{"formula": "Cd3Hg2S2Te3", "sg": "Cm", "case": "+1.5% biaxial strain in the (001) plane", "xc": "PET-OMat-S (machine-learned potential)", "V/N [Å3/atom]": 32.5}
{"formula": "Ti2Nb2VN5", "sg": "I4mm", "case": "+2% biaxial strain in the (100) plane", "xc": "PET-OMat-S (machine-learned potential)", "V/N [Å3/atom]": 10.4}
{"formula": "SnGe2Si3N8", "sg": "Pm", "case": "+2.4% biaxial strain in the (010) plane", "xc": "PET-MAD-S 1.6 (machine-learned potential)", "V/N [Å3/atom]": 12.4}
{"formula": "Si2CGe", "sg": "Cm", "case": "-2.4% uniaxial strain along [100]", "xc": "PET-OMAD-S (machine-learned potential)", "V/N [Å3/atom]": 14.9}
{"formula": "WSSe", "sg": "P-3m1", "case": "-2.4% biaxial strain in the (0001) plane", "xc": "GFN1-xTB (tight binding)", "V/N [Å3/atom]": 17.2}
{"formula": "B3 zinc monoxide", "xc": "PET-OMAD-S (machine-learned potential)", "V/N [Å3/atom]": 11.8, "observed": "ZnO (P63mc): volume = 11.80 Å³/atom (diffraction)"}
{"formula": "Mg5S3SeTe", "sg": "Imm2", "xc": "PBEsol", "V/N [Å3/atom]": 25.1}
{"formula": "B2 CoAl", "sg": "Pm-3m", "xc": "PBEsol", "V/N [Å3/atom]": 11.3}
{"formula": "LiNaClBr", "sg": "R3m", "xc": "PBE+D3", "V/N [Å3/atom]": 21.3}
{"formula": "ScBN2", "sg": "R-3m", "xc": "SevenNet-0 (machine-learned potential)", "V/N [Å3/atom]": 8.1}
{"formula": "manganous sulfide", "sg": "R-3m", "case": "+2.4% biaxial strain in the (0001) plane", "xc": "PET-OMat-S (machine-learned potential)", "V/N [Å3/atom]": 16.1, "observed": "unstrained MnS (F-43m): volume = 21.95 Å³/atom (diffraction)"}
{"formula": "HfPtSe4", "sg": "P2/m", "case": "+1% uniaxial strain along [001]", "xc": "PBE+D3(BJ)", "V/N [Å3/atom]": 22.5}
{"formula": "Rh2CoPtAl4", "sg": "Cmmm", "xc": "MACE-MPA-0 (machine-learned potential)", "V/N [Å3/atom]": 13.3}
{"formula": "Al3BN4", "sg": "Cmc21", "xc": "LDA", "V/N [Å3/atom]": 9.0}
{"formula": "La2NiVO6", "sg": "P21/c", "xc": "PBE+U", "V/N [Å3/atom]": 12.3}
{"formula": "FeNiP2Br2", "sg": "Pm", "xc": "r²SCAN", "remark": "doubtful: it relaxed to a cell whose proportions differ from the given one's by over 8%", "V/N [Å3/atom]": 18.2}